Computed values

Ca3MgS4 [P4/mmm] | GW (G₀W₀@r2SCAN) | calculated energy band gap: 4.42 eV
half-Heusler LiMgSb [F-43m] | r2SCAN+rVV10 | calculated energy band gap: 1.47 eV
Sr2Sc2Ge2O [I4/mmm] | r2SCAN | calculated energy band gap: 0.00 eV
SrPd3In2 [P6/mmm] | r2SCAN+rVV10 | calculated energy band gap: 0.00 eV
Ca3Al3N5 [P-1] | HSE06 | calculated energy band gap: 3.81 eV
CaDy2Te4 [P2/m] | r2SCAN+rVV10 (remark: 4f levels left out) | calculated energy band gap: 0.82 eV
La2Ti3O9 [Pmmm] | HSE06 | calculated energy band gap: 3.26 eV
rock-salt zirconium nitride, NM calculation | r2SCAN+rVV10 | calculated energy band gap: 0.00 eV; vs measured: ZrN (Fm-3m): band gap = 0 eV (a metal, no gap)
LiCaSb [Pnma] | HSE06 | calculated energy band gap: 1.22 eV
SrLaMgRuO6 [Pc] | r2SCAN | calculated energy band gap: 1.47 eV
YbPtSb [F-43m] | HSE06 | calculated energy band gap: 0.19 eV
GeSi15F64 [P-43m] | HSE06 | calculated energy band gap: 9.28 eV
Co2Ir [Cmcm] | r2SCAN+rVV10 | calculated energy band gap: 0.00 eV
Ti5Co3 [P4/mmm] | r2SCAN | calculated energy band gap: 0.00 eV
La17Sc6WO36 [P1] | HSE06 | calculated energy band gap: 2.24 eV
SrCu2GeSe4 [Ama2] | HSE06 | calculated energy band gap: 1.70 eV
As2Te2S [R-3m] | HSE06 | calculated energy band gap: 0.95 eV
Ga15NbSe40 [P1] | HSE06 | calculated energy band gap: 1.58 eV
SrGa4O7 [C2/c] | HSE06 | calculated energy band gap: 4.36 eV
InSiSe3 [P-31m] | HSE06 | calculated energy band gap: 1.47 eV
InAsO4 [Cmcm] | HSE06 | calculated energy band gap: 3.52 eV
CoHF3 [P21/c] | r2SCAN+rVV10 | calculated energy band gap: 1.94 eV
CuMg9O10 [C2/m] | r2SCAN+U+rVV10 | calculated energy band gap: 1.67 eV
Al6C3N2 [R-3m] | HSE06 | calculated energy band gap: 1.39 eV